When SrAgSn (P63/mmc) is calculated with r2SCAN+SOC (remark: doubtful: it relaxed to a cell whose proportions differ from the given one's by over 8%), the bulk modulus K is 34 GPa. When CsRbSn$_2$Br$_6$ (R32) is calculated with r2SCAN+D3(BJ)-ATM (remark: doubtful), the ⟨ε$_∞$⟩ is 5.458 and the long-wavelength index of refraction (isotropic average) is 2.336. When TiPdRhGa (I-4m2) is calculated with DFT (PBEsol) (remark: without LO-TO splitting), the highest-frequency Γ mode without LO–TO splitting is 257 1/cm. When Fe$_2$Co$_3$Sn (P$\bar{3}$m1) (in the Fe$_2$Co$_3$Ge lattice) is calculated with PBEsol+DMFT, the maximum PM-phase persistent d-shell moment is 2.491 μ_B and the largest equal-time local magnetic moment of any d shell is 2.712 μ_B. When La$_5$YAu$_4$Hg$_2$ (I4mm) is calculated with r2SCAN meta-GGA, the formation enthalpy is -0.76 eV/atom. We ran SevenNet-0+D3(BJ) (machine-learned potential) on PbCd$_3$Se$_3$S (Cm) and found that its polycrystalline transverse sound velocity is 1.123 km s⁻¹ and its Debye temperature Θ$_D$ from the average sound velocity is 122.1 K. When MnPtH$_6$ (R$\bar{3}$) is calculated with DFT-LDA, the max. atomic spin moment m$_s$ is 4.076 μ_B. We ran DFT (PBEsol) on Ag$_5$Cu (P4/mmm) (remark: without LO-TO splitting) and found that its highest-frequency Γ mode without LO–TO splitting is 202 1/cm. We ran DFT (PBEsol) on Ba$_2$H$_3$Br (P$\bar{3}$m1) and found that its mean atomic volume is 20.7 Å^3/atom. In experiments on it, the volume is 21.56 Å³/atom (diffraction). We ran DFT (PBEsol) on MgTiIrPt (I$\bar{4}$m2) and found that its ⟨ρλ⟩ (orientational average) is 15.27 10⁻¹⁶ Ω m², its ab-plane ρ × λ is 112.9 10⁻¹⁶ Ω m², its ρλ along the c-axis is 5.593 10⁻¹⁶ Ω m², its ν (Hill average) is 0.297, its speed of sound (longitudinal, polycrystalline) is 4.994 km s⁻¹ and its polycrystalline transverse sound velocity is 2.684 km s⁻¹. We ran rVV10 on Cd$_2$MnCl$_6$ (P$\bar{3}$1m) and found that its bulk modulus K is 25 GPa. When HfRh$_2$Zn (Immm) is calculated with DFT (PBEsol), the mean density of states in a window of roughly ±0.4 eV centred on E$_F$ is 0.267 states/eV per atom. When SrPb$_2$Te$_3$ (P$\bar{3}$m1) is calculated with DFT (PBEsol) (remark: doubtful), the ⟨ε$_∞$⟩ is 13.89, the Tr(κ$_L$)/3 at 300 K is 1.399 W/(m K), the κ$_{lat}$ ⊥ c at 300 K is 1.349 W/(m K), the c-axis component of the lattice thermal conductivity tensor at 300 K is 1.499 W/(m K), the isotopically pure lattice thermal conductivity κ$_{pure}$ at 300 K, averaged over x, y and z is 1.403 W/(m K) and the long-wavelength index of refraction (isotropic average) is 3.727. We ran r2SCAN meta-GGA on IrAsS (Pca21) (remark: without LO-TO splitting) and found that its highest-frequency Γ mode without LO–TO splitting is 396 1/cm. When SrSb (P6$_3$/mmc) (in the CaSb lattice) is calculated with r2SCAN meta-GGA (remark: doubtful), the mean density of states in a window of roughly ±0.2 eV centred on E$_F$ is 0.374 states/eV per atom and the mean carrier speed at the Fermi energy is 5.626 10⁵ m/s. When VMoNbS6 (Cm) (+2% biaxial strain in the (001) plane) is calculated with HSE06+D3(BJ) (remark: doubtful), the computed min. direct gap is 0.270 eV. We ran r2SCAN meta-GGA on CaCuAsN (P4/nmm) and found that its mean atomic volume is 15.7 Å^3/atom. We ran MACE-MPA-0 (machine-learned potential) on La$_6$LuScO$_2$ (Fm$\bar{3}$m) and found that its mean atomic volume is 27.2 Å^3/atom. When InAlPSb (R3m) is calculated with r2SCAN meta-GGA, the mean density of states in a window of roughly ±0.2 eV centred on E$_F$ is 0.023 states/eV per atom. We ran CAM-B3LYP on Cs$_2$Se (Fm$\bar{3}$m) (in the Cs$_2$S lattice) and found that its computed VBM–CBM gap is 5.31 eV. We ran r2SCAN+D3(BJ) on PtTiNb2S8 (P3m1) (-1.2% biaxial strain in the (0001) plane) and found that its out-of-plane strain normal to (0001) is 0.811 %. When CdMg$_3$S$_3$Se (Pmm2) is calculated with HSE06 hybrid DFT, the computed VBM–CBM gap is 3.44 eV. We ran AM05 on YCu$_2$Ga$_3$ (P6/mmm) and found that its formation enthalpy is -0.43 eV/atom. We ran DFT (PBEsol) on NbTi$_3$Sb$_2$P$_2$ (P3m1) (under uniaxial strain of -1.5% in the [0001] direction) (remark: without LO-TO splitting) and found that its highest-frequency Γ mode without LO–TO splitting is 431 1/cm. When CoAuBi$_3$ (P2$_1$/m) is calculated with DFT (PBEsol), the mean density of states in a window of roughly ±0.2 eV centred on E$_F$ is 0.578 states/eV per atom. We ran r2SCAN meta-GGA on CaPtBr$_6$ (R$\bar{3}$) and found that its mean atomic volume is 29.2 Å^3/atom. We ran r2SCAN meta-GGA on Rb$_2$K$_3$AgO$_2$Te (Pmm2) (ε$_{biax}$ = +3% in the (100) plane) and found that its E$_{strained}$ − E$_{unstrained}$ is 8.519 meV per atom and its mean biaxial stress (tension positive) is 1.340 GPa. When NbNiSi (P4/nmm) is calculated with DFT (PBEsol), the mean density of states in a window of roughly ±0.4 eV centred on E$_F$ is 0.686 states/eV per atom. When hexagonal BaBr$_2$ (P$\bar{6}$2m) is calculated with r2SCAN meta-GGA (remark: without LO-TO splitting), the highest-frequency Γ mode without LO–TO splitting is 139 1/cm. When RbKLi$_2$Se$_2$ (P4mm) (ε$_{biax}$ = -3% in the (110) plane) is calculated with DFT (PBEsol) (remark: without LO-TO splitting), the highest-frequency Γ mode without LO–TO splitting is 374 1/cm. When YO$_2$ (C2/m) (in the LuO$_2$ lattice) is calculated with r2SCAN meta-GGA, the computed min. direct gap is 4.593 eV. When B$_3$AlP$_3$As (Amm2) (P = 4.5 GPa) is calculated with HSE06 hybrid DFT, the computed min. direct gap is 0.636 eV.